Ag<sub>2</sub>Ca [Imma] by r²SCAN => ΔE<sub>f</sub> -0.28 eV atom⁻¹; vs experiment: formation enthalpy = -72 kJ/mol, or -0.25 eV per atom (by solution calorimetry)
BiNdO<sub>4</sub> [C2/c] by r²SCAN => shear elastic modulus 54 GPa, Young's modulus of elasticity 143 GPa
Fe<sub>2</sub>BaO<sub>4</sub> [Cmc2<sub>1</sub>] by HSE => volume 15.6 Å3/atom; vs experiment: volume = 15.40 Å³/atom (diffraction)
Mo<sub>10</sub>Na<sub>6</sub>O<sub>33</sub> [P-1] by PBE0 => DFT-PBE0 energy gap E<sub>g</sub> 5.14 eV